Computed values

According to r2SCAN+D3(BJ), InGaAl2Sb4 [Cm] has a calculated direct gap Eg,dir of 0.724 eV.
At the DD-RSH-CAM level, orthorhombic Cd2O4Sn (+1.5% uniaxial strain along [001]) shows a calculated direct gap Eg,dir of 3.124 eV.
According to BEEF-vdW, ZrPt2S2Se4 [Cm] has a calculated direct gap Eg,dir of 0.950 eV.
At the PBE0-1/3+SOC level, Be2MgS2Se [Cc] (-2.4% uniaxial strain along [001]) shows a calculated direct gap Eg,dir of 5.123 eV, a strain-induced change in total energy of 3.420 meV per atom and a longitudinal stress in uniaxial tension (+) or compression (−) of -2.559 GPa.
According to PBE0, AlB2GaP4 [Pm] has a calculated direct gap Eg,dir of 1.989 eV.
At the r2SCANh level, Sc2TeSe3 [P1] (-4.5% biaxial strain in the (010) plane, other dimensions held) shows a calculated direct gap Eg,dir of 1.063 eV.
At the HSE12 level, wurtzite InSb [P63mc] (+4.5% shear strain between [0001] and [1-100]) shows a calculated direct gap Eg,dir of 0.541 eV, a strain-induced change in total energy of 5.050 meV per atom and a τ of 1.034 GPa. When unstrained InSb (F-43m) is measured, the band gap is 0.16 eV.
According to GW (G₀W₀@r2SCAN), MgS3Zn2 [P31m] has a calculated direct gap Eg,dir of 4.050 eV.
According to HSE06, Pb3SSe2 [C2/m] has a calculated direct gap Eg,dir of 0.825 eV.
According to CAM-B3LYP, Be4InIr [F-43m] has a calculated direct gap Eg,dir of 3.410 eV.
According to DD-r2SCANH, O8Si3Ti [Cmmm] has a calculated direct gap Eg,dir of 4.387 eV.
According to GLLB-SC, Se2TlY [P63/mmc] (-2% biaxial strain in the (0001) plane) has a calculated direct gap Eg,dir of 3.532 eV.
According to LDA, AlBInP3 [Cm] has a calculated direct gap Eg,dir of 0.660 eV.
According to DSH, Al3GaP2Sb2 [P-4m2] (-1% uniaxial strain along [001]) has a calculated direct gap Eg,dir of 1.585 eV.
According to HISS, I6K2LuTl [R3] has a calculated direct gap Eg,dir of 4.538 eV.
According to HSE06, CaF6Sn [P312] (at 16 GPa) has a calculated direct gap Eg,dir of 8.285 eV.
At the HSE06 level, BaYAgS3 [Cmcm] shows a calculated direct gap Eg,dir of 2.842 eV.
According to HISS, S4SeSn5 [I4/mmm] (remark: doubtful: the k-points may have missed a band edge, or a crossing of bands) has a calculated direct gap Eg,dir of 0.153 eV. As measured, SnS0.8Se0.2 (alloy, orthorhombic, Pnma) has a smallest direct gap of 1.2 eV (film, UV-Vis transmission).
According to PBEsol, Al2Ga2N3P [Cmm2] has a calculated direct gap Eg,dir of 0.184 eV.
According to WC, Ga2Ru [Fddd] (at 1.5 GPa) (remark: doubtful: the gap is so narrow that the bands may be crossed or inverted) has a calculated direct gap Eg,dir of 0.963 eV.
According to optB88-vdW, cubic MgO2 (-1% biaxial strain in the (001) plane) has a calculated direct gap Eg,dir of 3.884 eV. Experiment gives MgO2 (Pa-3) an optical gap of 4.41 eV (nanostructure, UV-Vis absorption).
According to HSE06, Mg4SSeTe2 [Cm] has a calculated direct gap Eg,dir of 2.462 eV.
At the BEEF-vdW level, Ge2N2O [Cmc21] (-1% uniaxial strain along [010]) shows a calculated direct gap Eg,dir of 2.786 eV.
According to LMBJ, coesite (O2Si) (-1.2% biaxial strain in the (100) plane) has a calculated direct gap Eg,dir of 8.687 eV. When unstrained O2Si (P42/mnm) is measured, the optical gap is 8.75 eV (single crystal, 290 K, optical absorption threshold).